At the r²SCAN level, ordered Ta₀.₅Nb₀.₅Si₀.₅Ge₀.₅ in Pmm2, No. 25 shows a density of electronic states g(E) within roughly 0.2 eV on either side of the Fermi level of 0.339 states/eV per atom. According to vdW-DF-cx, L12 ZrIr₃ has a density of electronic states g(E) within roughly 0.2 eV on either side of the Fermi level of 0.681 states/eV per atom and a Fermi velocity averaged over the Fermi surface of 5.169 10⁵ m/s. According to r²SCAN, MoPt in P6̄m2, No. 187 has a density of electronic states g(E) within roughly 0.2 eV on either side of the Fermi level of 0.729 states/eV per atom and a Fermi velocity averaged over the Fermi surface of 5.867 10⁵ m/s. As measured, unstrained NdMn2Si2 (I4/mmm) has an ordered moment of 2.83 μB (for Nd, 1.6 K, neutron diffraction). According to r²SCAN, NdMn2Si2 in I4/mmm (+2% uniaxial strain along [001], other dimensions held) has a density of electronic states g(E) within roughly 0.2 eV on either side of the Fermi level of 0.619 states/eV per atom, a spin polarisation near the Fermi level of -28.39 % and a highest spin moment of any atom of 2.677 Bohr magnetons.